Simulation summary

| formula | symmetry | case | functional | remark | result | lab value |
|---|---|---|---|---|---|---|
| MoO2S2W | No. 187 | under 4 GPa pressure | rSCAN | - | near-Fermi-level density of states (DOS, window half-width ≈ 0.2 eV) 0.113 states/eV per atom | - |
| B2 RuAl | Pm-3m | - | DFT-PBE | - | near-Fermi-level density of states (DOS, window half-width ≈ 0.2 eV) 0.813 states/eV per atom; mean Fermi speed 5.454 10⁵ m/s; VRH shear modulus G 106.4 GPa; VRH Young's modulus 272.1 GPa; c11 315.6 GPa; c12 149.2 GPa | shear modulus = 106 GPa (polycrystal, experimental column of Table 8), Young's modulus = 271 GPa (polycrystal, experimental column of Table 8) |
| MgZn | P-6m2 | +1.5% biaxial strain in the (0001) plane, other dimensions held | DFT-PBEsol | - | near-Fermi-level density of states (DOS, window half-width ≈ 0.2 eV) 0.303 states/eV per atom; mean Fermi speed 10.82 10⁵ m/s; strain energy 2.816 meV atom⁻¹; average of the two in-plane principal stresses (tension taken as positive) 1.609 GPa | - |
| palladium disulfide (PdS2) | No. 164 | under 3 GPa pressure | DFT-PBEsol | - | near-Fermi-level density of states (DOS, window half-width ≈ 0.2 eV) 0.344 states/eV per atom | - |
| CoGe4Ni2Pd | No. 6 | +1.5% [100] uniaxial strain | optB86b-vdW | - | near-Fermi-level density of states (DOS, window half-width ≈ 0.2 eV) 0.306 states/eV per atom | - |
| VReS3Te | P3m1 | - | vdW-DF-C09 | - | near-Fermi-level density of states (DOS, window half-width ≈ 0.2 eV) 0.721 states/eV per atom; spin polarization around the Fermi energy -27.25 %; maximum atom-resolved spin moment 0.637 μB | - |
| AlB2-type yttrium diboride | No. 191 | +0.75% [1-100] uniaxial strain | DFT-PBE | - | near-Fermi-level density of states (DOS, window half-width ≈ 0.2 eV) 0.313 states/eV per atom; mean Fermi speed 6.145 10⁵ m/s | - |
| 1T-VTe2 | P-3m1 | +1% uniaxial strain along [0001] | r²SCAN+rVV10 | - | near-Fermi-level density of states (DOS, window half-width ≈ 0.2 eV) 0.638 states/eV per atom; mean Fermi speed 2.640 10⁵ m/s; spin polarization around the Fermi energy 71.59 %; maximum atom-resolved spin moment 1.512 μB | - |
| C3GeSi4 | No. 215 | - | DFT (LDA) | doubtful | near-Fermi-level density of states (DOS, window half-width ≈ 0.2 eV) 0.110 states/eV per atom | - |
| AsIn3Sb2 | No. 139 | under biaxial strain of -4.5% in the (001) plane | DFT (LDA) | doubtful: the k-mesh, or the interpolation on it, may be too coarse | near-Fermi-level density of states (DOS, window half-width ≈ 0.2 eV) 0.569 states/eV per atom | - |
| HfN2W | No. 187 | - | LDA (VWN) | - | near-Fermi-level density of states (DOS, window half-width ≈ 0.2 eV) 0.179 states/eV per atom; mean Fermi speed 2.717 10⁵ m/s | - |
| NbS2Se2W | No. 156 | under biaxial strain of -1.6% in the (0001) plane | DFT (LDA) | - | near-Fermi-level density of states (DOS, window half-width ≈ 0.2 eV) 0.455 states/eV per atom; strain energy 8.211 meV atom⁻¹; average of the two in-plane principal stresses (tension taken as positive) -4.207 GPa | - |
| PtCuAl2 | P3m1 | - | DFT-PBEsol | - | near-Fermi-level density of states (DOS, window half-width ≈ 0.2 eV) 0.382 states/eV per atom; mean Fermi speed 6.903 10⁵ m/s; direction-averaged ω_p 6.882 eV; unscreened plasma energy in the basal plane 6.733 eV; Drude plasma energy ħω_p along the c axis 7.170 eV; mean ρ_0 × λ over crystal directions 9.214 10⁻¹⁶ Ω m² | - |
| Pt2Pd2GeSi | Pmmm | - | SCAN | - | near-Fermi-level density of states (DOS, window half-width ≈ 0.2 eV) 0.285 states/eV per atom | - |
| HfRu2Y | No. 123 | under biaxial strain of -3.6% in the (001) plane | rVV10 | - | near-Fermi-level density of states (DOS, window half-width ≈ 0.2 eV) 0.416 states/eV per atom; mean Fermi speed 6.698 10⁵ m/s | - |
| AgCuIn2 | No. 99 | - | rev-vdW-DF2 | - | near-Fermi-level density of states (DOS, window half-width ≈ 0.2 eV) 0.368 states/eV per atom; mean Fermi speed 9.857 10⁵ m/s | - |
| MoN2Ta | No. 187 | - | DFT-PBEsol | - | near-Fermi-level density of states (DOS, window half-width ≈ 0.2 eV) 0.457 states/eV per atom; mean Fermi speed 4.778 10⁵ m/s | - |
| C2Cd2Co3Ni3 | No. 99 | - | DFT-r2SCAN | - | near-Fermi-level density of states (DOS, window half-width ≈ 0.2 eV) 0.554 states/eV per atom; spin polarization around the Fermi energy -35.39 %; maximum atom-resolved spin moment 1.557 μB | - |
| hcp palladium | No. 194 | shear strain of +6.75% between the [1-100] and [0001] directions | DFT-r2SCAN | - | near-Fermi-level density of states (DOS, window half-width ≈ 0.2 eV) 2.174 states/eV per atom; mean Fermi speed 2.377 10⁵ m/s; strain energy 5.867 meV atom⁻¹; shear stress 1.660 GPa | - |
| arsenic monosulfide (AsS) | No. 186 | - | r²SCAN+D3(BJ) | - | near-Fermi-level density of states (DOS, window half-width ≈ 0.2 eV) 0.720 states/eV per atom; mean Fermi speed 3.776 10⁵ m/s; energy relative to the P21/c phase 614.4 meV atom⁻¹ | - |
| Heusler MgNi2In | Fm-3m | - | DFT-PBE | - | near-Fermi-level density of states (DOS, window half-width ≈ 0.2 eV) 0.613 states/eV per atom; mean Fermi speed 5.662 10⁵ m/s | - |
| Al2CuPd | No. 164 | - | DFT-r2SCAN | - | near-Fermi-level density of states (DOS, window half-width ≈ 0.2 eV) 0.424 states/eV per atom; mean Fermi speed 8.678 10⁵ m/s | - |
| RhRuTi2 | No. 123 | constrained to the RuRhAl2 lattice | DFT-PBE | - | near-Fermi-level density of states (DOS, window half-width ≈ 0.2 eV) 0.752 states/eV per atom; mean Fermi speed 4.055 10⁵ m/s | - |
| BiCoO3 | R3c | +1% biaxial strain in the (0001) plane | DFT (LDA) | doubtful: the average over energy may be far from the value at the Fermi level itself, and can even change the other way | near-Fermi-level density of states (DOS, window half-width ≈ 0.2 eV) 0.345 states/eV per atom | - |
| CMoNTi | No. 160 | constrained to the TiZrCN lattice | DFT-PBEsol | - | near-Fermi-level density of states (DOS, window half-width ≈ 0.2 eV) 0.443 states/eV per atom; mean Fermi speed 4.512 10⁵ m/s | - |
| Au2CoSn | No. 12 | under 0.5 GPa pressure | DFT-PBE | doubtful: it relaxed to a cell whose proportions differ from the given one's by over 8% | near-Fermi-level density of states (DOS, window half-width ≈ 0.2 eV) 0.985 states/eV per atom; mean Fermi speed 2.850 10⁵ m/s; spin polarization around the Fermi energy -71.13 %; maximum atom-resolved spin moment 1.889 μB | - |
| 3R-NbS2 | R3m | - | GFN1-xTB (tight binding) | - | near-Fermi-level density of states (DOS, window half-width ≈ 0.2 eV) 1.402 states/eV per atom; mean Fermi speed 1.158 10⁵ m/s | - |
| NiPtRuTi | No. 99 | - | DFT-PBEsol | - | near-Fermi-level density of states (DOS, window half-width ≈ 0.2 eV) 1.076 states/eV per atom; mean Fermi speed 2.115 10⁵ m/s | - |
| Ba2HfZrTe6 | P-3m1 | at 3 GPa | DFT-PBE | - | near-Fermi-level density of states (DOS, window half-width ≈ 0.2 eV) 0.388 states/eV per atom | - |
| PtS2Se2Ti | No. 164 | under biaxial strain of +2% in the (0001) plane | DFT (LDA) | doubtful | near-Fermi-level density of states (DOS, window half-width ≈ 0.2 eV) 0.316 states/eV per atom | - |
| Co2NiPdPt2 | No. 12 | under biaxial strain of +0.5% in the (001) plane | WC | - | near-Fermi-level density of states (DOS, window half-width ≈ 0.2 eV) 1.107 states/eV per atom; spin polarization around the Fermi energy -59.01 %; maximum atom-resolved spin moment 1.968 μB | - |
| θ-dinickel silicide | No. 194 | - | DFT-PBEsol | - | near-Fermi-level density of states (DOS, window half-width ≈ 0.2 eV) 0.556 states/eV per atom | - |